{"formula": "B2 RuGa", "xc": "r2SCAN meta-GGA", "calculated band-gap energy [eV]": 0.00}
{"formula": "lanthanum nickel cobalt oxide (La₂NiCoO₆)", "sg": "P2₁/c, monoclinic", "xc": "r²SCAN+U", "calculated band-gap energy [eV]": 0.51}
{"formula": "ruthenium chromium germanide (Ru₂CrGe)", "sg": "Fm-3m, cubic", "xc": "HSE06 hybrid DFT", "calculated band-gap energy [eV]": 0.35}
{"formula": "Na2Te4O9", "sg": "P-1", "xc": "HSE06 hybrid DFT", "calculated band-gap energy [eV]": 4.25}
{"formula": "calcium copper zinc oxide (Ca₉Cu₂Zn₄O₁₄)", "sg": "C2/m, monoclinic", "xc": "HSE06 hybrid DFT", "calculated band-gap energy [eV]": 3.52}
{"formula": "D019 PuGa₃", "experimental value": "band gap 0 eV (a metal, no gap)", "xc": "r2SCAN meta-GGA", "calculated band-gap energy [eV]": 0.00}
{"formula": "Ba₈Y₄CuMo₃O₂₄", "sg": "I4/m, tetragonal", "xc": "HSE06 hybrid DFT", "calculated band-gap energy [eV]": 1.85}
{"formula": "CaCrP₂O₇", "sg": "P-1, triclinic", "xc": "HSE06 hybrid DFT", "calculated band-gap energy [eV]": 4.60}
{"formula": "P2O3F4", "sg": "Cmcm", "xc": "HSE06+D3", "calculated band-gap energy [eV]": 8.02}
{"formula": "Ho₂Cu₂Sn intermetallic", "sg": "Cmmm, orthorhombic", "xc": "HSE06 hybrid DFT", "remark": "4f levels left out", "calculated band-gap energy [eV]": 0.00}
{"formula": "Rb₃(CO₃)F", "sg": "R-3c, rhombohedral", "xc": "r²SCAN+rVV10", "calculated band-gap energy [eV]": 4.27}
{"formula": "Ba₃Si₂As₄", "sg": "C2/c, monoclinic", "xc": "HSE06 hybrid DFT", "calculated band-gap energy [eV]": 1.35}
{"formula": "ordered ZnSe₀.₈S₀.₂", "sg": "R3m, rhombohedral", "experimental value": "ZnSe0.8S0.2 (P63mc): band gap 2.84 eV (nanostructure, UV-vis absorption edge)", "xc": "HSE06 hybrid DFT", "calculated band-gap energy [eV]": 2.45}
{"formula": "sodium hafnium selenide (NaHfSe₂)", "sg": "R-3m, rhombohedral", "xc": "r2SCAN meta-GGA", "calculated band-gap energy [eV]": 0.00}
{"formula": "LiAlGeS₄", "sg": "I-4, tetragonal", "xc": "HSE06 hybrid DFT", "calculated band-gap energy [eV]": 3.89}
{"formula": "pyrochlore neodymium zirconate", "xc": "r2SCAN meta-GGA", "remark": "4f levels left out", "calculated band-gap energy [eV]": 4.09}
{"formula": "scandium indium telluride (ScInTe₃)", "sg": "R3m, rhombohedral", "xc": "HSE06 hybrid DFT", "calculated band-gap energy [eV]": 1.24}
{"formula": "Sc3OsCu2", "sg": "P-3m1", "xc": "r2SCAN meta-GGA", "calculated band-gap energy [eV]": 0.00}
{"formula": "AlSbO₃", "sg": "R-3, rhombohedral", "xc": "HSE06 hybrid DFT", "calculated band-gap energy [eV]": 4.13}
{"formula": "CaAlSiH", "sg": "P3m1", "xc": "HSE06 hybrid DFT", "calculated band-gap energy [eV]": 0.89}
{"formula": "Bi₆O₈S", "sg": "R-3, rhombohedral", "xc": "HSE06 hybrid DFT", "calculated band-gap energy [eV]": 2.90}
{"formula": "chalcopyrite BeGeP₂", "xc": "G0W0 with spin-orbit coupling", "calculated band-gap energy [eV]": 1.78}
{"formula": "chalcopyrite silver indium selenide", "sg": "I-42d, tetragonal", "experimental value": "band gap 1.24 eV (chalcopyrite)", "xc": "an optimally tuned hybrid with spin-orbit coupling", "calculated band-gap energy [eV]": 1.14}
{"formula": "silver cadmium indium sulfide (AgCdInS₃)", "sg": "Cm, monoclinic", "xc": "HSE06 hybrid DFT", "calculated band-gap energy [eV]": 1.26}